DFT results

Mg2Sn3 [R-3m], on the lattice of Mg2In3; DFT (r2SCAN); lowest optical phonon at the zone centre (negative if imaginary) 24.36 cm⁻¹
Ca2ZnAuN [P4/mmm]; DFT (r2SCAN); resistivity times mean free path, ρλ (along c) 10.13 10⁻¹⁶ Ω m²
MnAl5 [Amm2]; DFT-PBEsol; theoretical band gap 0.0 eV
MgCdZn2S4 [P-42m], -1% biaxial strain in the (001) plane; DFT-PBEsol; lowest optical phonon at the zone centre (negative if imaginary) 66.87 cm⁻¹
BaIn2S2Se2 [Cccm]; DFT-PBEsol; lowest optical phonon at the zone centre (negative if imaginary) 40.05 cm⁻¹; mean electronic relative permittivity 6.104; long-wavelength refractive index (mean over directions) 2.471
FeRhAl2 [P4/mmm]; MACE-MPA-0 (machine-learned potential); shear modulus (Hill average) 117.9 GPa; Young's modulus (Hill average) 294.4 GPa; elastic constant C11 318.1 GPa; elastic constant C12 126.7 GPa; elastic constant C13 127.9 GPa; elastic constant C33 353.8 GPa
K2Na2ZrS3Se [Cm]; SCAN (remark: doubtful: it includes the strain energy of another functional's geometry); energy of formation -1.5 eV per atom
CsK2As [Fm-3m]; hybrid DFT (HSE06); theoretical band gap 1.6 eV
YCuMo2O8 [P-1]; SOGGA; volume 12 Å³ per atom [experiment: YCuMo2O8 (Pbca): volume 14.91 Å³/atom (diffraction)]
Au2Cu3AgIn2 [C222]; SevenNet-l3i5 (machine-learned potential); energy of formation -0.1 eV per atom
ScCuIn [P6_3/mmc]; DFT-PBEsol; resistivity times mean free path, ρλ (in the basal plane) 13.54 10⁻¹⁶ Ω m²; resistivity times mean free path, ρλ (along c) 6.099 10⁻¹⁶ Ω m²; Poisson's ratio (Hill average) 0.287; longitudinal speed of sound in a polycrystal 4.687 km/s; transverse speed of sound in a polycrystal 2.560 km/s; elastic Debye temperature 323.4 K
Mo2Ru3Ni [P3m1]; DFT (LDA); theoretical band gap 0.0 eV